{"compound": "sylvanite AuAgTe4", "method": "DFT-r2SCAN", "remark": "without LO-TO splitting", "top optical phonon [cm⁻¹]": 170, "experiment": "highest zone-centre phonon = 158 cm⁻¹ (300 K, polarized Raman)"}
{"compound": "intermetallic Fe5Ga", "space_group": "C2/m", "method": "DFT-r2SCAN", "remark": "without LO-TO splitting", "top optical phonon [cm⁻¹]": 317}
{"compound": "Ca5B3O9F", "space_group": "Cm", "system": "pressure: 2 GPa", "method": "DFT-r2SCAN", "remark": "without LO-TO splitting", "top optical phonon [cm⁻¹]": 1356}
{"compound": "Zr6AlGa2N3", "space_group": "C2/m", "method": "DFT-PBEsol", "remark": "without LO-TO splitting", "top optical phonon [cm⁻¹]": 528}
{"compound": "ordered Mg0.75Zn0.25Se0.5Te0.5", "space_group": "R3m", "method": "DFT-r2SCAN", "remark": "without LO-TO splitting", "top optical phonon [cm⁻¹]": 317}
{"compound": "zinc-blende CdSe", "space_group": "F-43m", "system": "biaxial ε_∥ = -3%, (110) plane", "method": "DFT-HSE06", "remark": "without LO-TO splitting", "top optical phonon [cm⁻¹]": 172, "experiment": "unstrained CdSe (zincblende, F-43m): zone-centre TO phonon = 169 cm⁻¹ (300 K)"}
{"compound": "Ca3Sb2S4Te2", "space_group": "R-3m", "system": "-0.75% biaxial strain in the (0001) plane", "method": "MACE-MPA-0+D3(BJ) (machine-learned potential)", "remark": "without LO-TO splitting", "top optical phonon [cm⁻¹]": 300}
{"compound": "intermetallic W2AuPd3", "space_group": "Pmm2", "system": "+2.4% strain along the [001] axis, no transverse cell relaxation", "method": "DFT-r2SCAN", "remark": "without LO-TO splitting", "top optical phonon [cm⁻¹]": 202}